DFT results

compound & space group & case & theory & remark & result & experimental value \\
\hline
isoferroplatinum (FePt$_3$) & - & ε_[111] = -0.8%, uniaxial & DFT-r2SCAN & not the ground state & unit-cell edge length a 3.887 Å; density 18.13 g/cm^3; average distance from each atom to its closest neighbor 2.739 Å; minimum first-shell distance around Pt 2.739 Å; largest Pt–ligand distance in the first coordination shell 2.758 Å; average strain perpendicular to the loading direction 0.248 % & unstrained FePt3 (AuCu3 I type (L1_2), Pm-3m): a = 3.858 Å; unstrained FePt3 (isoferroplatinum, Pm-3m): density = 18.41 g/cm³ (calculated from X-ray cell) \\
Ti$_2$Pt$_2$InSb & I-42d & - & DFT-HSE06 & - & unit-cell edge length a 6.159 Å; unit-cell edge length c 12.37 Å; density 10.23 g/cm^3; average distance from each atom to its closest neighbor 2.659 Å; minimum first-shell distance around Ti 2.663 Å; largest Ti–ligand distance in the first coordination shell 3.155 Å & - \\
HfMo6P4 & P-6m2 & at 6 GPa & DFT-r2SCAN & - & unit-cell edge length a 7.533 Å; unit-cell edge length c 3.221 Å; density 9.210 g/cm^3; average distance from each atom to its closest neighbor 2.472 Å; minimum first-shell distance around Mo 2.409 Å; largest Mo–ligand distance in the first coordination shell 2.876 Å & - \\
Ti$_5$Ge & P-62m & - & DFT-r2SCAN & - & unit-cell edge length a 4.997 Å; unit-cell edge length c 4.575 Å; density 5.235 g/cm^3; average distance from each atom to its closest neighbor 2.764 Å & - \\
Sn5Pb4Si3 & P3m1 & at 0.5 GPa & DFT-r2SCAN & - & unit-cell edge length a 4.491 Å; unit-cell edge length c 22.46 Å; density 6.378 g/cm^3; average distance from each atom to its closest neighbor 2.708 Å; minimum first-shell distance around Pb 2.704 Å; largest Pb–ligand distance in the first coordination shell 2.990 Å & - \\
Mg$_2$CdS$_2$Te & Cmc2$_1$ & - & DFT-HSE06 & - & unit-cell edge length a 12.78 Å; unit-cell edge length b 7.285 Å; unit-cell edge length c 6.836 Å; density 3.681 g/cm^3; average distance from each atom to its closest neighbor 2.530 Å; minimum first-shell distance around Te 2.786 Å & - \\
LiLuCl$_4$ & I4$_1$/a & - & DFT-r2SCAN & - & unit-cell edge length a 6.352 Å; unit-cell edge length c 12.95 Å; density 4.117 g/cm^3; average distance from each atom to its closest neighbor 2.409 Å; minimum first-shell distance around Li 2.357 Å; largest Li–ligand distance in the first coordination shell 2.357 Å & - \\
Rh$_2$Pd$_3$ & R-3m & at p = 2 GPa & DFT-r2SCAN & - & unit-cell edge length a 2.732 Å; unit-cell edge length c 33.31 Å; density 12.15 g/cm^3; average distance from each atom to its closest neighbor 2.686 Å; minimum first-shell distance around Rh 2.624 Å; largest Rh–ligand distance in the first coordination shell 2.732 Å & - \\
Ba$_2$ScFeO$_6$ & P4/mmm & parallel (FM) spin order & DFT-PBEsol & - & unit-cell edge length a 5.601 Å; unit-cell edge length c 4.061 Å; density 6.145 g/cm^3; average distance from each atom to its closest neighbor 2.088 Å & - \\
Sc3GaAl3N7 & R3m & +1% uniaxial strain along [1-100] & DFT-r2SCAN & - & unit-cell edge length a 3.056 Å; unit-cell edge length c 51.48 Å; density 4.621 g/cm^3; average distance from each atom to its closest neighbor 2.111 Å; minimum first-shell distance around Al 2.076 Å; largest Al–ligand distance in the first coordination shell 2.128 Å & - \\
Tl$_2$AsBi & I-42d & -1.2% equibiaxial strain in (110) & DFT-r2SCAN & - & unit-cell edge length a 6.603 Å; unit-cell edge length c 12.90 Å; density 8.182 g/cm^3; average distance from each atom to its closest neighbor 2.779 Å; minimum first-shell distance around Bi 2.952 Å; largest Bi–ligand distance in the first coordination shell 2.971 Å & - \\
Ti$_3$CoPd$_2$Ge$_3$ & Amm2 & - & DFT-r2SCAN & - & unit-cell edge length a 3.727 Å; unit-cell edge length b 11.36 Å; unit-cell edge length c 6.322 Å; density 7.854 g/cm^3; average distance from each atom to its closest neighbor 2.476 Å & - \\
Ge$_7$Se$_6$Te & C2/m & at p = 6 GPa & DFT-r2SCAN & - & unit-cell edge length a 16.99 Å; unit-cell edge length b 3.906 Å; unit-cell edge length c 9.540 Å; density 6.279 g/cm^3; average distance from each atom to its closest neighbor 2.729 Å; minimum first-shell distance around Se 2.711 Å & - \\
CaRuO4 & I41/amd & - & DFT-HSE06 & - & unit-cell edge length a 7.397 Å; unit-cell edge length c 6.534 Å; density 3.811 g/cm^3; average distance from each atom to its closest neighbor 1.863 Å & - \\
Ga$_4$AlAs$_5$ & I-4 & +1% equibiaxial strain in (001) & DFT-r2SCAN & - & unit-cell edge length a 9.054 Å; unit-cell edge length c 5.619 Å; density 4.906 g/cm^3; average distance from each atom to its closest neighbor 2.463 Å; minimum first-shell distance around Al 2.463 Å; largest Al–ligand distance in the first coordination shell 2.463 Å & - \\
ZrNbSiGe & Pmmm & -1% equibiaxial strain in (100) & DFT-r2SCAN & - & unit-cell edge length a 3.796 Å; unit-cell edge length b 3.785 Å; unit-cell edge length c 4.805 Å; density 6.850 g/cm^3; average distance from each atom to its closest neighbor 2.681 Å; minimum first-shell distance around Si 2.681 Å & - \\
W$_3$MoSi$_8$ & Cmmm & +3.6% equibiaxial strain in (010) & DFT-r2SCAN & - & unit-cell edge length a 6.658 Å; unit-cell edge length b 15.45 Å; unit-cell edge length c 3.326 Å; density 8.467 g/cm^3; average distance from each atom to its closest neighbor 2.557 Å; minimum first-shell distance around Si 2.536 Å & - \\
Sc$_4$P$_3$S & Cmmm & -1.6% equibiaxial strain in (100) & DFT-r2SCAN & - & unit-cell edge length a 7.560 Å; unit-cell edge length b 10.41 Å; unit-cell edge length c 3.680 Å; density 3.495 g/cm^3; average distance from each atom to its closest neighbor 2.599 Å; minimum first-shell distance around Sc 2.587 Å & - \\
AgAlO2 & Pna21 & +1.5% uniaxial strain along [010] & DFT-r2SCAN & - & unit-cell edge length a 5.359 Å; unit-cell edge length b 7.073 Å; unit-cell edge length c 5.388 Å; density 5.426 g/cm^3; average distance from each atom to its closest neighbor 1.910 Å; minimum first-shell distance around Al 1.756 Å & AgAlO2 (Pna21): a = 5.431, b = 6.98, c = 5.375 Å (diffraction, on the paper's own axes) \\
C10H12Br2CuN4O2 & P-1 & - & r2SCAN+D3(BJ) & - & unit-cell edge length a 3.928 Å; unit-cell edge length b 7.421 Å; unit-cell edge length c 11.38 Å; density 2.254 g/cm^3; average distance from each atom to its closest neighbor 1.263 Å; minimum first-shell distance around Cu 2.004 Å & a = 3.926, b = 7.471, c = 11.568 Å (single crystal, 123 K, single-crystal X-ray diffraction, on the paper's own axes) \\
BaGd$_2$Se$_3$ & C2/m & -0.8% equibiaxial strain in (100) & DFT-PBEsol & - & unit-cell edge length a 7.322 Å; unit-cell edge length b 4.151 Å; unit-cell edge length c 10.52 Å; density 7.157 g/cm^3; average distance from each atom to its closest neighbor 2.942 Å; minimum first-shell distance around Ba 3.176 Å & - \\
IrNi$_5$ & C2/m & - & DFT-PBEsol & - & unit-cell edge length a 7.933 Å; unit-cell edge length b 3.538 Å; unit-cell edge length c 5.011 Å; density 12.12 g/cm^3; average distance from each atom to its closest neighbor 2.477 Å; angle β between the conventional lattice vectors a and c 108.8 deg & - \\
Al$_7$PAs$_6$ & R3m & +2% equibiaxial strain in (0001) & DFT-r2SCAN & - & unit-cell edge length a 4.071 Å; unit-cell edge length c 67.83 Å; density 3.424 g/cm^3; average distance from each atom to its closest neighbor 2.447 Å; minimum first-shell distance around Al 2.374 Å; largest Al–ligand distance in the first coordination shell 2.483 Å & - \\
CuC2N3 & Cmcm & +1% uniaxial strain along [001] & HSE06+D3 & - & unit-cell edge length a 3.603 Å; unit-cell edge length b 6.237 Å; unit-cell edge length c 15.79 Å; density 2.426 g/cm^3; average distance from each atom to its closest neighbor 1.290 Å; minimum first-shell distance around Cu 1.810 Å & CuC2N3 (Cmcm): a = 3.563, b = 6.111, c = 15.259 Å (293 K, powder X-ray diffraction, on the paper's own axes) \\
Sr3Bi2Se6 & R-3m & +1.2% uniaxial strain along [1-100] & r2SCAN+D3(BJ) & - & unit-cell edge length a 4.333 Å; unit-cell edge length c 61.12 Å; density 5.832 g/cm^3; average distance from each atom to its closest neighbor 3.010 Å; minimum first-shell distance around Se 2.879 Å; largest Se–ligand distance in the first coordination shell 3.140 Å & - \\
Sn2ZnO3 & P21/m & - & r2SCAN+rVV10 & - & unit-cell edge length a 6.023 Å; unit-cell edge length b 3.961 Å; unit-cell edge length c 8.684 Å; density 5.660 g/cm^3; average distance from each atom to its closest neighbor 2.088 Å; angle β between the conventional lattice vectors a and c 96.54 deg & - \\
C2H3N & P21/c & at 1.5 GPa & r2SCAN+D3(BJ) & - & unit-cell edge length a 3.716 Å; unit-cell edge length b 7.737 Å; unit-cell edge length c 7.409 Å; density 1.291 g/cm^3; average distance from each atom to its closest neighbor 1.111 Å & C2H3N (P21/c): a = 4.102, b = 8.244, c = 7.97 Å (single crystal, 201 K, single-crystal X-ray diffraction, on the paper's own axes) \\
C$_{12}$H$_{10}$Cl$_2$HgN$_2$O$_4$ & P-1 & - & HSE06+D3 & - & unit-cell edge length a 3.855 Å; unit-cell edge length b 6.380 Å; unit-cell edge length c 14.72 Å; density 2.436 g/cm^3; average distance from each atom to its closest neighbor 1.260 Å; minimum first-shell distance around N 1.325 Å & a = 3.83, b = 6.563, c = 14.583 Å (single crystal, 298 K, single-crystal X-ray diffraction, on the paper's own axes) \\
C$_2$HCl$_5$ & Pnma & at p = 1.5 GPa & HSE06+D3 & - & unit-cell edge length a 10.29 Å; unit-cell edge length b 10.26 Å; unit-cell edge length c 5.955 Å; density 2.136 g/cm^3; average distance from each atom to its closest neighbor 1.559 Å; minimum first-shell distance around C 1.089 Å & - \\
PdSn$_3$ & Cmce & +0.5% equibiaxial strain in (001) & DFT-r2SCAN & - & unit-cell edge length a 17.41 Å; unit-cell edge length b 6.542 Å; unit-cell edge length c 6.509 Å; density 8.288 g/cm^3; average distance from each atom to its closest neighbor 2.818 Å; minimum first-shell distance around Pd 2.805 Å & PdSn3 (Cmce): a = 17.2, b = 6.47, c = 6.5 Å (diffraction, on the paper's own axes) \\
MgFeF$_6$ & R-3 & - & DFT-r2SCAN & - & unit-cell edge length a 4.979 Å; unit-cell edge length c 13.22 Å; density 3.409 g/cm^3; average distance from each atom to its closest neighbor 1.854 Å & - \\
ZnS & P3m1 & at 2 GPa & DFT-HSE06 & - & unit-cell edge length a 3.804 Å; unit-cell edge length c 68.35 Å; density 4.156 g/cm^3; average distance from each atom to its closest neighbor 2.329 Å; minimum first-shell distance around S 2.329 Å; largest S–ligand distance in the first coordination shell 2.333 Å & ZnS (phase not stated) at ambient pressure: density = 4.11 g/cm³ (Irtran-2) \\